Calculated properties

r²SCAN+rVV10 gives KAg2PSe4 (I-42m) a magnetic moment of 0.00 μB/atom.

Experimentally, CuTaS3 (Pnma) has a volume of 19.80 Å³/atom (diffraction). r2SCAN gives CuTaS3 (Pnma) (no spin) a volume of 19.9 Å³ per atom.